Lattice constant a: calculated and measured

cubic K2GeF6. Calculations give 8.329 Å with hybrid DFT (HSE06) and 8.135 Å with DFT (r2SCAN). Measurements give 8.357 Å (cubic).

GdNiAl4Ge2 (R-3m). Calculations give 4.066 Å with DFT (PBEsol). Experiment gives 4.095 Å (polycrystal, Guinier powder X-ray diffraction) and 4.099 Å (295 K, powder XRD).

Pr3Co11B4 (P6/mmm). Calculations give 5.153 Å with DFT (PBE). In the lab it is 5.14 Å (diffraction) and 5.147 Å (Ce3Co11B4 type, 298 K).

Heusler FeCo2In (Fm-3m). Calculations give 5.942 Å with DFT (r2SCAN), 5.89 Å with DFT (PBEsol) and 5.975 Å with DFT (PBE). Measurements give 5.716 Å (diffraction).

Na6ZnSe4 (P63mc). Calculations give 9.277 Å with DFT (PBEsol) and 9.261 Å with DFT (r2SCAN). In the lab it is 9.311 Å (300 K, powder XRD).

YMn2Si2 (I4/mmm). Calculations give 3.844 Å with DFT (PBEsol). In the lab it is 3.943 Å (ThCr2Si2 type, powder, 293 K, neutron diffraction).

NiSi3P4 (I-42m). Calculations give 5.164 Å with DFT (r2SCAN), 5.141 Å with DFT (LDA) and 5.163 Å with DFT (PBEsol). Experiment gives 5.16 Å (diffraction) and 5.155 Å (tetragonal famatinite type, 300 K, powder XRD).

Ba3CoSb2O9 (P63/mmc). Calculations give 5.915 Å with PBE+U. In the lab it is 5.841 Å (6-layer polytype, 10 K, powder neutron diffraction), 5.856 Å (hexagonal, stacked triangular lattice, single crystal, neutron diffraction) and 5.853 Å (diffraction).

Pu2C3-type Y2C3. Calculations give 8.147 Å with DFT (PBEsol) and 8.243 Å with DFT (r2SCAN). Experiment gives 8.233 Å (Pu2C3 type, prepared at 70 kbar, 1300 C, X-ray diffraction), 8.198 Å (Pu2C3 type, polycrystal, 298 K, powder X-ray diffraction) and 8.234 Å.

Co23B6 (Fm-3m). Calculations give 10.41 Å with DFT (PBE), 10.27 Å with DFT (PBEsol) and 10.36 Å with DFT (r2SCAN). Measurements give 10.462 Å (diffraction).

UCoGa5 (P4/mmm). Calculations give 4.179 Å with DFT (PBEsol) and 4.202 Å with DFT (r2SCAN). Experiment gives 4.236 Å (HoCoGa5 type, diffraction) and 4.233 Å (diffraction).

EuZnGe (P63/mmc). Calculations give 4.268 Å with DFT (PBEsol). Measurements give 4.37 Å (hexagonal ZrBeSi-type, single crystal, 300 K, synchrotron single-crystal XRD).